{"compound": "Ni9Pt", "space_group": "I4/mmm", "method": "DFT-r2SCAN", "V/N [Å3/atom]": 11.6}
{"compound": "GaN", "space_group": "P3m1", "method": "DFT-HSE06", "V/N [Å3/atom]": 11.6, "lab value": "GaN (P63mc): volume = 11.52 Å³/atom (diffraction)"}
{"compound": "MgTiMoO6", "space_group": "P3", "method": "r2SCANh", "V/N [Å3/atom]": 10.9}
{"compound": "TiCrRe2", "space_group": "Fm-3m", "method": "DFT-r2SCAN", "V/N [Å3/atom]": 13.9}
{"compound": "Cd2SnSiAs4", "space_group": "I-4", "method": "HSE06+D3", "V/N [Å3/atom]": 25.0}
{"compound": "Pd2RhSe4", "space_group": "R-3m", "method": "rev-vdW-DF2", "V/N [Å3/atom]": 19.4}
{"compound": "Rb2BaPb2UO9", "space_group": "P-3c1", "method": "DFT-HSE06", "V/N [Å3/atom]": 15.5}
{"compound": "Pd3Se4", "space_group": "C2/m", "method": "r2SCAN+rVV10", "V/N [Å3/atom]": 19.4}
{"compound": "Sc3WMo2C6", "space_group": "Cm", "method": "DFT-r2SCAN", "V/N [Å3/atom]": 11.1}
{"compound": "Ta3N2", "space_group": "P6_3/mmc", "method": "r2SCAN+rVV10", "V/N [Å3/atom]": 12.2}
{"compound": "Ca3MgAlCO2N", "space_group": "R3m", "method": "DFT-HSE06", "V/N [Å3/atom]": 13.4}
{"compound": "Rb2LiHgF6", "space_group": "Fm-3m", "method": "DFT-r2SCAN", "V/N [Å3/atom]": 15.2}